Calculated properties

| Compound | Symmetry | Theory | Cell volume per atom [A^3/atom] | observed |
|---|---|---|---|---|
| CaAsP$_2$ | P$\bar{1}$ | DFT (r2SCAN) | 21.3 | - |
| C3H3AgN2 | Pbca | r2SCAN+rVV10 | 10.8 | volume 11.54 Å³/atom (293 K, diffraction) |
| YbAg$_2$ | I4/mmm | DFT (r2SCAN) | 21.3 | YbAg2 (Imma): volume 22.93 Å³/atom (diffraction) |
| BaCmSi4N7 | P63mc | DFT (r2SCAN) | 12.4 | - |
| Tl$_2$MnGaSe$_4$ | I$\bar{4}$ | r2SCAN+rVV10 | 26.6 | - |
| Bi$_2$MnRuO$_8$ | Cmmm | r2SCAN+U | 12.5 | - |
| Sc$_3$NiAg | Fmmm | DFT (r2SCAN) | 19.6 | - |
| C$_7$H$_{13}$Cl$_2$N$_3$OPt | P$\bar{1}$ | r2SCAN+rVV10 | 10.1 | - |
| FeCoNiIr | Pmmm | DFT (r2SCAN) | 12.1 | - |
| ScAuGa | P$\bar{6}$2m | DFT (r2SCAN) | 18.2 | - |
| C$_{17}$H$_{14}$O$_2$ | Cc | r2SCAN+rVV10 | 9.2 | - |
| CsYPuBr$_6$ | P$\bar{3}$1c | r2SCAN+rVV10 | 41.0 | - |
| Ca$_8$In$_2$Si | Immm | DFT (r2SCAN) | 31.5 | - |
| Sc$_3$CoRu$_2$Sn$_3$ | P$\bar{6}$2m | DFT (r2SCAN) | 18.1 | - |
| RbTl$_2$PuI$_6$ | R3 | r2SCAN+rVV10 | 47.4 | - |
| C$_{28}$H$_{18}$N$_6$ | P$\bar{1}$ | r2SCAN+rVV10 | 9.4 | volume 10.11 Å³/atom (273 K, diffraction) |
| RbAcTiO$_4$ | P2$_1$/m | DFT (r2SCAN) | 22.4 | - |
| Mn$_2$Zr$_3$Se$_8$ | C2/m | r2SCAN+rVV10 | 24.3 | - |
| Li4PmHo3Se8 | R-3m | DFT (r2SCAN) | 23.3 | - |
| Na$_2$Sn(BO$_3$)$_2$ | R$\bar{3}$ | DFT (r2SCAN) | 10.8 | - |
| MnFeRuAs | F$\bar{4}$3m | DFT (r2SCAN) | 12.9 | - |
| MgRh$_2$SnO$_6$ | R3 | DFT (r2SCAN) | 10.9 | - |
| SrFe(PO4)2 | P-1 | r2SCAN+U | 13.0 | - |
| CsHg$_5$Br$_{11}$ | C2/m | r2SCAN+rVV10 | 32.2 | - |
| DyFe2PaO8 | I-4m2 | r2SCAN+U | 13.4 | - |
| Hf$_3$P | P4$_2$/n | DFT (r2SCAN) | 18.9 | - |
| SrCu$_2$GeSe$_4$ | I222 | DFT (r2SCAN) | 24.2 | - |
| Ba$_2$CdAsP | Cmc2$_1$ | r2SCAN+rVV10 | 31.3 | - |
| CoNi | C2/m | DFT (r2SCAN) | 10.6 | - |
| LaPdZnAl$_2$ | Imm2 | DFT (r2SCAN) | 20.2 | - |
| Sr$_2$ZnGe$_2$ | C2/m | DFT (r2SCAN) | 25.2 | - |
| Cs$_3$Pb$_2$CdBr$_9$ | P$\bar{3}$m1 | r2SCAN+rVV10 | 38.0 | - |